Within r2SCAN meta-GGA, Co2Ni2B (#72) is found to have a ΔEf of -0.02 eV atom⁻¹.
CsFeF4 (#129) was studied in r2SCAN+U, where its ΔEf equals -2.85 eV atom⁻¹.
GeP (#123) was studied in r2SCAN+D4, where its ΔEf equals 0.10 eV atom⁻¹. When GeP (C2/m) is measured, the formation enthalpy is -25.12 kJ/mol (298 K, dissociation pressure).
Within r2SCAN meta-GGA, TlBaBO3 (P-3m1) is found to have a ΔEf of -2.42 eV atom⁻¹.
CaPb3 (#221) was studied in DFT (PBE), where its ΔEf equals -0.33 eV atom⁻¹.
Sr2NiPtO6 (#12) was studied in r2SCAN meta-GGA, where its ΔEf equals -1.73 eV atom⁻¹.
Within r2SCAN meta-GGA, GdRh3Se (#221) is found to have a ΔEf of -0.24 eV atom⁻¹.
Within r2SCAN+U, K2ZnMn2O7 (#113) is found to have a ΔEf of -1.65 eV atom⁻¹.
CdV2O4 (I41/a) was studied in r2SCAN+U, where its ΔEf equals -2.20 eV atom⁻¹.
TlCuZrSe3 (#63) was studied in r2SCAN meta-GGA, where its ΔEf equals -1.03 eV atom⁻¹.
CsI (Fm-3m) was studied in r2SCAN+rVV10, where its ΔEf equals -1.76 eV atom⁻¹. Experimentally, CsI (Pm-3m) has a formation enthalpy of -345.82 kJ/mol, or -1.7921 eV/atom (298 K).
Within r2SCAN meta-GGA, TlPb(NO2)3 (#1) is found to have a ΔEf of -0.43 eV atom⁻¹.
SrMn4As2Te2 (#139) was studied in r2SCAN+rVV10, where its ΔEf equals -0.75 eV atom⁻¹.
Within r2SCAN meta-GGA, Ba3Si4B4O17 (P1) is found to have a ΔEf of -3.02 eV atom⁻¹.
Within r2SCAN+rVV10, K2Co(CO3)2 (#12) is found to have a ΔEf of -1.71 eV atom⁻¹.
Cs6OI2 (#128) was studied in DFT (PBE), where its ΔEf equals -0.96 eV atom⁻¹.